Zr3Cu5 (space group Cmcm) / the learned potential PET-MAD, at its own relaxed structure and not DFT's / volume in a learned potential, at its own relaxed structure 15.93 Å³ per atom / formation energy in a learned potential, at its own relaxed structures -0.127 eV per atom / energy above rivals in a learned potential, at its own relaxed structures 58 meV per atom
BaNiTiO4 (space group P6_3) / the learned potential PET-OMATPES, at its own relaxed structure and not DFT's / volume in a learned potential, at its own relaxed structure 16.40 Å³ per atom / formation energy in a learned potential, at its own relaxed structures -2.575 eV per atom / energy above rivals in a learned potential, at its own relaxed structures 173 meV per atom
Ga2Mo3N6 (space group Cmcm) / the learned potential PET-MAD, at its own relaxed structure and not DFT's / volume in a learned potential, at its own relaxed structure 10.85 Å³ per atom / formation energy in a learned potential, at its own relaxed structures -0.480 eV per atom / energy above rivals in a learned potential, at its own relaxed structures 95 meV per atom
NbAuSn2 (space group Pm) / the learned potential PET-MAD, at its own relaxed structure and not DFT's / volume in a learned potential, at its own relaxed structure 21.18 Å³ per atom / formation energy in a learned potential, at its own relaxed structures -0.049 eV per atom / energy above rivals in a learned potential, at its own relaxed structures 97 meV per atom
Sr2Ga2Te5 (space group C2/c) / the learned potential PET-MAD, at its own relaxed structure and not DFT's / volume in a learned potential, at its own relaxed structure 36.20 Å³ per atom / formation energy in a learned potential, at its own relaxed structures -1.085 eV per atom / energy above rivals in a learned potential, at its own relaxed structures 83 meV per atom
Ag2Te (disilver telluride) (space group Cmc2_1) / the learned potential PET-MAD, at its own relaxed structure and not DFT's / volume in a learned potential, at its own relaxed structure 23.72 Å³ per atom / formation energy in a learned potential, at its own relaxed structures -0.055 eV per atom / energy above rivals in a learned potential, at its own relaxed structures 42 meV per atom; vs expt.: Ag2Te (P21/c): volume = 22.56 Å³/atom (297 K, diffraction); Ag2Te (monoclinic, P21/c): formation enthalpy = -36 kJ/mol, or -0.124 eV/atom (298 K)
W2RhZn (space group F-43m) / the learned potential PET-MAD, at its own relaxed structure and not DFT's / volume in a learned potential, at its own relaxed structure 14.89 Å³ per atom / formation energy in a learned potential, at its own relaxed structures 0.125 eV per atom / energy above rivals in a learned potential, at its own relaxed structures 378 meV per atom
CaCu4O3 (space group P-4m2) / the learned potential PET-MAD, at its own relaxed structure and not DFT's / volume in a learned potential, at its own relaxed structure 18.28 Å³ per atom / formation energy in a learned potential, at its own relaxed structures -0.933 eV per atom / energy above rivals in a learned potential, at its own relaxed structures 261 meV per atom
Sb2Te3 (diantimony tritelluride) (space group P2_1/m) / the learned potential PET-MAD, at its own relaxed structure and not DFT's / volume in a learned potential, at its own relaxed structure 35.11 Å³ per atom / formation energy in a learned potential, at its own relaxed structures -0.151 eV per atom / energy above rivals in a learned potential, at its own relaxed structures -41 meV per atom; vs expt.: Sb2Te3 (R-3m): volume = 31.97 Å³/atom (302 K, diffraction), formation enthalpy = -59.05 kJ/mol (powder, 298 K, EMF with glycerol electrolyte)
Ga2Hf2O7 (space group Pc) / the learned potential PET-MAD, at its own relaxed structure and not DFT's / volume in a learned potential, at its own relaxed structure 13.24 Å³ per atom / formation energy in a learned potential, at its own relaxed structures -2.926 eV per atom / energy above rivals in a learned potential, at its own relaxed structures 102 meV per atom
K5HfO3N (space group Pbca) / the learned potential PET-MAD, at its own relaxed structure and not DFT's / volume in a learned potential, at its own relaxed structure 21.40 Å³ per atom / formation energy in a learned potential, at its own relaxed structures -1.595 eV per atom / energy above rivals in a learned potential, at its own relaxed structures 95 meV per atom
Mg7Ni3Sb2 (space group R-3m) / the learned potential PET-OMATPES, at its own relaxed structure and not DFT's / volume in a learned potential, at its own relaxed structure 19.54 Å³ per atom / formation energy in a learned potential, at its own relaxed structures -0.137 eV per atom / energy above rivals in a learned potential, at its own relaxed structures 154 meV per atom
W2FePd (space group Pmma) / the learned potential PET-OMATPES, at its own relaxed structure and not DFT's / volume in a learned potential, at its own relaxed structure 15.08 Å³ per atom / formation energy in a learned potential, at its own relaxed structures 0.014 eV per atom / energy above rivals in a learned potential, at its own relaxed structures 79 meV per atom
V3N4 (space group P6_3/mmc) / the learned potential PET-OMATPES, at its own relaxed structure and not DFT's / volume in a learned potential, at its own relaxed structure 11.37 Å³ per atom / formation energy in a learned potential, at its own relaxed structures -0.827 eV per atom / energy above rivals in a learned potential, at its own relaxed structures 309 meV per atom
MnGa2 (space group P4/mmm) / the learned potential PET-OMATPES, at its own relaxed structure and not DFT's / volume in a learned potential, at its own relaxed structure 16.48 Å³ per atom / formation energy in a learned potential, at its own relaxed structures -0.213 eV per atom / energy above rivals in a learned potential, at its own relaxed structures -1 meV per atom
AuGeN (space group P21/m) / the learned potential PET-MAD, at its own relaxed structure and not DFT's / volume in a learned potential, at its own relaxed structure 15.07 Å³ per atom / formation energy in a learned potential, at its own relaxed structures -0.028 eV per atom / energy above rivals in a learned potential, at its own relaxed structures 64 meV per atom
MoAl2 (space group Cmcm) / the learned potential PET-MAD, at its own relaxed structure and not DFT's / volume in a learned potential, at its own relaxed structure 15.03 Å³ per atom / formation energy in a learned potential, at its own relaxed structures -0.309 eV per atom / energy above rivals in a learned potential, at its own relaxed structures 43 meV per atom
gray antimony (Sb) / the learned potential PET-MAD, at its own relaxed structure and not DFT's / volume in a learned potential, at its own relaxed structure 30.28 Å³ per atom / formation energy in a learned potential, at its own relaxed structures 0.219 eV per atom / energy above rivals in a learned potential, at its own relaxed structures 219 meV per atom; vs expt.: volume = 30.14 Å³/atom (diffraction); Sb (amorphous, IV explosive): formation enthalpy = 2.54 kcal/mol (298 K)
BaSb3 (space group C2/m) / the learned potential PET-MAD, at its own relaxed structure and not DFT's / volume in a learned potential, at its own relaxed structure 35.67 Å³ per atom / formation energy in a learned potential, at its own relaxed structures -0.695 eV per atom / energy above rivals in a learned potential, at its own relaxed structures -17 meV per atom
Al2C (space group R-3m) / the learned potential PET-MAD, at its own relaxed structure and not DFT's / volume in a learned potential, at its own relaxed structure 13.47 Å³ per atom / formation energy in a learned potential, at its own relaxed structures -0.041 eV per atom / energy above rivals in a learned potential, at its own relaxed structures 118 meV per atom
TiMo3 (space group P4/mmm) / the learned potential PET-MAD, at its own relaxed structure and not DFT's / volume in a learned potential, at its own relaxed structure 15.82 Å³ per atom / formation energy in a learned potential, at its own relaxed structures -0.121 eV per atom / energy above rivals in a learned potential, at its own relaxed structures 43 meV per atom
PmTaBr8 (space group P-1) / the learned potential PET-OMat, at its own relaxed structure and not DFT's / volume in a learned potential, at its own relaxed structure 38.43 Å³ per atom / formation energy in a learned potential, at its own relaxed structures -1.315 eV per atom / energy above rivals in a learned potential, at its own relaxed structures 22 meV per atom
NiB4 (space group C2/m) / the learned potential PET-OMATPES, at its own relaxed structure and not DFT's / volume in a learned potential, at its own relaxed structure 7.99 Å³ per atom / formation energy in a learned potential, at its own relaxed structures 0.074 eV per atom / energy above rivals in a learned potential, at its own relaxed structures 173 meV per atom
CrSn3P4 (space group P2_1) / the learned potential PET-OMATPES, at its own relaxed structure and not DFT's / volume in a learned potential, at its own relaxed structure 23.19 Å³ per atom / formation energy in a learned potential, at its own relaxed structures -0.156 eV per atom / energy above rivals in a learned potential, at its own relaxed structures 58 meV per atom
CoSc2VN4 (space group Pc) / the learned potential PET-OMATPES, at its own relaxed structure and not DFT's / volume in a learned potential, at its own relaxed structure 11.90 Å³ per atom / formation energy in a learned potential, at its own relaxed structures -1.253 eV per atom / energy above rivals in a learned potential, at its own relaxed structures 158 meV per atom
Mg3Ta6O11 (space group P-3m1) / the learned potential PET-MAD, at its own relaxed structure and not DFT's / volume in a learned potential, at its own relaxed structure 11.79 Å³ per atom / formation energy in a learned potential, at its own relaxed structures -2.659 eV per atom / energy above rivals in a learned potential, at its own relaxed structures 34 meV per atom
Zn5Ta2O5 (space group P1) / the learned potential PET-MAD, at its own relaxed structure and not DFT's / volume in a learned potential, at its own relaxed structure 14.15 Å³ per atom / formation energy in a learned potential, at its own relaxed structures -1.689 eV per atom / energy above rivals in a learned potential, at its own relaxed structures 115 meV per atom
Zr2GeN4 (space group Fddd) / the learned potential PET-MAD, at its own relaxed structure and not DFT's / volume in a learned potential, at its own relaxed structure 12.42 Å³ per atom / formation energy in a learned potential, at its own relaxed structures -1.175 eV per atom / energy above rivals in a learned potential, at its own relaxed structures 93 meV per atom
CaAgBi (space group P4/nmm) / the learned potential PET-MAD, at its own relaxed structure and not DFT's / volume in a learned potential, at its own relaxed structure 26.80 Å³ per atom / formation energy in a learned potential, at its own relaxed structures -0.646 eV per atom / energy above rivals in a learned potential, at its own relaxed structures -21 meV per atom
BSe (boron monoselenide) (space group P2/m) / the learned potential PET-MAD, at its own relaxed structure and not DFT's / volume in a learned potential, at its own relaxed structure 17.46 Å³ per atom / formation energy in a learned potential, at its own relaxed structures -0.219 eV per atom / energy above rivals in a learned potential, at its own relaxed structures 14 meV per atom
Ga (elemental gallium) (space group Immm) / the learned potential PET-MAD, at its own relaxed structure and not DFT's / volume in a learned potential, at its own relaxed structure 19.96 Å³ per atom / formation energy in a learned potential, at its own relaxed structures 0.017 eV per atom / energy above rivals in a learned potential, at its own relaxed structures 17 meV per atom; vs expt.: Ga (Cmcm): volume = 18.68 Å³/atom (257 K, diffraction)
Sm4Ni3C (space group C2/m) / the learned potential PET-OMat, at its own relaxed structure and not DFT's / volume in a learned potential, at its own relaxed structure 20.53 Å³ per atom / formation energy in a learned potential, at its own relaxed structures -0.227 eV per atom / energy above rivals in a learned potential, at its own relaxed structures 107 meV per atom